Mg3Zn5O8 (Imm2) by PBE+D3 => calculated largest spacing between adjacent energy levels near the Fermi level 1.713 eV, calculated HOMO-LUMO gap 1.713 eV
WS2 (tungsten disulfide) (P6_3/mmc, hexagonal), two-dimensional structure, thickness 1 layer by DFT (LDA) => ionisation energy 5.95 eV; vs observed: WS2 (R3m): ionisation energy 5.74 eV (film, 1 layer)
Ga2B3N2P3 (Cm, monoclinic) by DFT (LDA) => heat of formation -0.31 eV per atom
KPbBr3 (Amm2) by DFT-PBE (remark: doubtful: it includes the strain energy of another functional's geometry) => heat of formation -1.34 eV per atom
Li2TaNbO6 (R-3), (11-20) surface, 10.3 Å film by DFT-PBEsol => ionisation energy 7.03 eV
In5GaPSb2As3 (Cm) by SevenNet-l3i5 (machine-learned potential) => volume 30.1 Å^3/atom
FePt2Ni (Pmmm, orthorhombic), (110) slab, thickness t = 8.6 Å by optB88-vdW (remark: doubtful: it includes the strain energy of another functional's geometry) => specific surface energy 2.05 J m⁻²
Sn2SiGeO8 (Imm2, orthorhombic) by HSE06@PBE => calculated bandgap energy 3.16 eV
GaAlPSb (P3m1, trigonal), substitutional Hg on the Al site, 11.1% Hg doping by hybrid DFT (HSE06) => net spin magnetization integrated over the cell 2.991 μB, highest spin moment of any atom 0.172 μB
ordered In0.5Al0.5N (P3m1, trigonal) by DFT (r2SCAN) => cell length a 3.316 Å, lattice constant c 10.87 Å, ρ 5.447 g/cm^3, average nearest-neighbour interatomic distance 1.970 Å, minimum interatomic distance 1.864 Å
In2Ga2PSb3 (Amm2) by DFT-PBEsol => average distance from In to its 4 nearest neighbors 2.738 Å
WMoO6 (Pm) by rVV10 => isotropic shear modulus μ (Hill approximation) 48.62 GPa, aggregate Young's modulus Y (VRH) 116.8 GPa
Al2O3 (alumina) (R-3, rhombohedral), (11-20) slab, thickness t = 9.6 Å by DFT-PBEsol => average nearest-neighbour interatomic distance 1.814 Å, separation of the film's two opposite outermost atomic planes 9.085 Å, minimum interatomic distance 1.709 Å
SnGeSTe (R3m, rhombohedral), (11-20) slab, thickness t = 6.2 Å by DFT (r2SCAN) (remark: doubtful: it includes the strain energy of another functional's geometry) => specific surface energy 0.32 J m⁻²
MoSeTe (P63mc), sheet, 2 layers by PBE+D3(BJ) (remark: doubtful) => electron affinity χ 4.70 eV
PdSe2 (Pa-3), As substituting for Se, 12.5% As by DFT (LDA) => cell length a 6.093 Å, ⟨d⟩ from the doped site to its 4 NNs 2.489 Å, change in cell volume per atom -0.474 %
ordered WGe0.5Si1.5 (P2/m, monoclinic), substitutional Zn on the Ge site, 1 in every 4 substituted by PET-MAD-S 1.6 (machine-learned potential) => energy of substitution 0.11 eV
NiPt (R-3m), (11-20) surface, 9.5 Å film by DFT-PBE => work function φ 4.85 eV
InAlO3 (C2/m, monoclinic), (100) slab, thickness t = 12.6 Å by DFT-PBEsol => electron affinity χ 4.20 eV
MgCdSSe (P3m1), (11-20) surface, 8.4 Å film by SCAN => ionisation energy 6.34 eV
Ti4CN3 (P4/mmm, tetragonal), (110) slab, thickness t = 6.4 Å by DFT (LDA) => density of states within about 0.2 eV of the Fermi energy 0.346 states/eV per atom
AlAs (aluminum arsenide), thin (001)-oriented layer, approx. thickness 8 Å, B instead of the outermost Al by PW91 => work function φ 5.42 eV
RuIr (P4/mmm), (110) surface, 9.5 Å film by DFT-PBE => density of states within about 0.2 eV of the Fermi energy 1.193 states/eV per atom
TaRe2 (I4/mmm, tetragonal), substitutional Nb on the Re site, 1 in every 18 substituted by MACE-MPA-0 (machine-learned potential) => energy of substitution -0.87 eV